## PdAl2 [Fm-3m]
revTPSS results
volume: 17.1 Å³ per atom

## AlSiCN [P3m1]
r2SCAN+rVV10 results
volume: 10.3 Å³ per atom

## Ba6ZrO8 [Fm-3m]
r²SCAN results
formation energy: -2.99 eV per atom

## Zn2VO4 [Imma]
r2SCAN+U results
shear modulus: 63 GPa
Young's modulus: 168 GPa

## Ti2Ba3O7 [Fmm2]
HSE results
calculated band gap: 3.89 eV

## BSe2 [P21/c]
G0W0 with the Bethe-Salpeter equation (from r2SCAN) results
energy of the lowest direct exciton by G0W0 and the Bethe-Salpeter equation: 2.56 eV
calculated binding energy of the exciton that the optical gap counts: 0.73 eV

## Sn6V6Y [P6/mmm]
r²SCAN results
formation energy: -0.26 eV per atom

## Be3ZnSe4 [P-43m]
G0W0@r2SCAN, before the exciton results
calculated band gap by G0W0, before the exciton: 4.22 eV

## Rh12BaB6 [R-3m]
PBEsol+DMFT at 600 K with a fixed double counting, paramagnetic results
paramagnet's gap by DMFT: 0.0 eV
mass enhancement by DMFT: 1.20
electronic heat capacity coefficient γ by DMFT, per formula unit: 46.3 mJ/(mol K²)
instantaneous local moment by DMFT: 1.285 μB
lasting local moment by DMFT: 0.14 μB

## LiK2Sb [Cmcm]
r2SCAN+rVV10 results
bulk modulus: 16 GPa

## Fe2Sr3O5 [Immm]
UppASD on a fit to orders in HSE06 results
Néel temperature that the spin dynamics takes: 309 K
width of the highest magnons' line at 300 K: 2.5 THz

## WZr3N6 [Cmc2_1]
r²SCAN results
density: 7.19 g/cm³
energy above competing phases: -11 meV/atom
cohesive energy: 6.79 eV/atom

## Sr2PtH6 [Cmce]
r²SCAN results
calculated band gap: 1.52 eV

## MoCaO3 [Pnma]
r²SCAN results
volume: 11.8 Å³ per atom
experimental value: volume 11.84 Å³/atom (diffraction)

## Ba2CoO4 [Pnma]
r²SCAN results
density: 5.62 g/cm³
energy above competing phases: -11 meV/atom
cohesive energy: 5.17 eV/atom

## (1 1 4) Al2BeS4 surface [I-42m]
r²SCAN results
surface energy: 0.70 J/m²

## (01-18) ordered ScTe0.5Se0.5 surface [R3m]
r²SCAN results
surface energy: 0.74 J/m²

## Sn9TiO20 [C2/m]
r²SCAN results
calculated band gap: 2.17 eV

## rubidium difluorophosphate [Pnma]
HSE results
calculated least direct gap: 7.34 eV

## rhombohedral aluminium carbide
r²SCAN results
formation energy: -0.22 eV per atom
experimental value: formation enthalpy -0.318 eV/atom (298 K)

## Mn23C6 [Fm-3m]
r²SCAN results
remark: the magnetic order is undecided
largest atomic moment: 3.55 μB
magnetisation: 0.33 T
size of the spin polarisation at Fermi level: 20 %

## BiFeO3 [P4mm], (100) surface
r2SCAN+U results
surface energy: 0.98 J/m²

## Sn2HfF8 [C2/m]
the RPA on formation and cohesion (on r2SCAN's orbitals) results
remark: from white Sn
formation energy by the RPA: -3.02 eV per atom

## AuInTe2 [I-42d], (102) surface
r2SCAN+rVV10 results
surface energy: 0.36 J/m²